Calculated properties

At the DFT-LDA level, Cr2Nb2C3Si (P3m1) (+1% biaxial strain in the (0001) plane, other dimensions held) shows a magnetization M of 0.15 μB/atom.
At the GGA-PBEsol level, InAgPdRe (F-43m) (at the lattice parameters of MnPdAgIn) shows a magnetization M of 0.52 μB/atom.
At the GGA-PBE level, rhombohedral BFO (R3c) ((0001) plane strained biaxially by +3.6%) shows a magnetization M of 0.00 μB/atom. Experimentally, BiFeO3 (perovskite) has a saturation moment per atom of 0.01 μB (in a saturating field, 5 K, weak ferromagnetism of canted antiferromagnet, epitaxial film, SQUID magnetometry).
At the PBE+U level, cubic perovskite SRO (remark: not the ground state) shows a magnetization M of 0.42 μB/atom. As measured, SrRuO3 (orthorhombic distorted perovskite (GdFeO3 type), Pnma) has a saturation moment per atom of 0.28 μB (high-field magnetization).